Computed values

r2SCAN meta-GGA run on W4Cr3 in C2/m (remark: doubtful: it includes the strain energy of another functional's geometry) finished: ΔHf = 0.2 eV atom⁻¹
DFT-LDA run on Al8P7Sb in R3m finished: volume per atom = 21 Å^3/atom
DFT (PBE) run on theta-TaN in P-6m2 finished: lowest Γ-point phonon frequency excluding acoustic modes (imaginary reported as negative) = 513.2 cm-1
r2SCAN meta-GGA run on HfFe3 in R-3m finished: volume per atom = 14 Å^3/atom
DFT (PBEsol) run on In2AlAsSb2 in P3m1 finished: lowest Γ-point phonon frequency excluding acoustic modes (imaginary reported as negative) = 35.38 cm-1
SevenNet-l3i5 (machine-learned potential) run on GaBAsSb in R3m finished: Voigt–Reuss–Hill shear modulus = 28.88 GPa, E_Hill = 75.91 GPa, C11 = 107.1 GPa, C12 = 42.61 GPa, C13 = 46.66 GPa, C33 = 130.5 GPa
DFT (PBE) run on RbLiNb2O6 in R3, in the KLiNb2O6 lattice finished: calculated E_gap = 4.0 eV
SevenNet-l3i5 (machine-learned potential) run on Ta3NbO10 in Pm, +1% equibiaxial strain in (001) finished: ΔE vs. the undeformed cell = 2.262 meV per atom, mean in-plane stress (negative in compression) = 2.457 GPa
DFT (PBEsol) run on Pt2GeSi in Pmn21, -0.5% biaxial strain in the (010) plane finished: longest center-to-vertex distance in the Pt coordination polyhedron = 3.083 Å, strain perpendicular to the (010) plane = 0.600 %
PBE0@PBE run on KNaTa2O6 in P4/mmm, -1.2% biaxial strain in the (110) plane finished: calculated E_gap = 4.6 eV
rev-vdW-DF2 run on SnGeSeTe in Pmn21, +1.5% equibiaxial strain in (010) finished: electron effective mass = 0.23 m0
rigid-ion Morse (force field) run on LiNbO3-type MgSiO3, -1.6% [1-100] uniaxial strain (remark: without LO-TO splitting) finished: highest Γ-point phonon frequency = 954 cm-1; vs lab value: unstrained MgSiO3 (R-3): highest zone-centre phonon 802 cm⁻¹ (powder, 293 K, Raman spectroscopy)
DFT-LDA run on CdZnSe2 in P3m1 finished: volume per atom = 24 Å^3/atom
MEAM (force field) run on MnFe3Ni12 in P4/mmm, +1.6% equibiaxial strain in (001) finished: volume per atom = 11 Å^3/atom
RPBE run on tetragonal rutile SnO2, -1.5% equibiaxial strain in (001) finished: lowest Γ-point phonon frequency excluding acoustic modes (imaginary reported as negative) = 103.0 cm-1
DFT (PBEsol) run on InGaO3 in Cm, -1.6% uniaxial strain along [001] finished: harmonic mean of the directional hole effective masses = 1.921 m0, ΔE vs. the undeformed cell = 1.264 meV per atom, uniaxial tensile stress (negative in compression) = -2.019 GPa
DFT (PBE) run on HfZr3O8 in Pmm2, +2% biaxial strain in the (010) plane finished: longest center-to-vertex distance in the O coordination polyhedron = 2.092 Å, strain perpendicular to the (010) plane = -1.557 %
DFT (PBEsol) run on La3Al3N2O6 in Cm finished: harmonic mean of the directional hole effective masses = 3.691 m0
SCAN run on anatase-type ZrO2 in I41/amd (remark: doubtful) finished: harmonic mean of the directional hole effective masses = 1.208 m0
DFT (PBEsol) run on W3Mn3Pt2 in P-6m2, +1.5% equibiaxial strain in (11-20) finished: strain perpendicular to the (11-20) plane = -1.268 %
DFT (PBEsol) run on KCu2BN2 in I4/mmm finished: ΔHf = 0.0 eV atom⁻¹
HSE06@PBE run on InGaAl2O6 in Cm, +3% biaxial strain in (010), no Poisson relaxation finished: calculated direct band gap = 4.251 eV
DFT (PBEsol) run on Sc2InAlN4 in P4/mmm finished: C13 = 121.9 GPa, C33 = 335.6 GPa, C44 = 150.9 GPa
DFT-LDA run on HgTi3 in Pm-3m finished: density of states within about 0.2 eV of the Fermi energy = 1.229 states/eV per atom